Simulation summary

GFN1-xTB (tight binding) run on Al3PAs2 in Imm2 (remark: without LO-TO splitting) finished: highest phonon wavenumber at q = 0 (without LO–TO splitting) = 404 1/cm
r²SCAN run on cooperite (platinum(II) sulfide) (remark: without LO-TO splitting) finished: highest phonon wavenumber at q = 0 (without LO–TO splitting) = 475 1/cm
DFT-LDA run on A15 Nb3Sb (remark: without LO-TO splitting) finished: highest phonon wavenumber at q = 0 (without LO–TO splitting) = 249 1/cm; vs measured: highest zone-centre phonon = 257 cm⁻¹ (single crystal, 283 K, Raman scattering)
WC run on Bi2SeTe2, nanosheet (remark: without LO-TO splitting) finished: highest phonon wavenumber at q = 0 (without LO–TO splitting) = 165 1/cm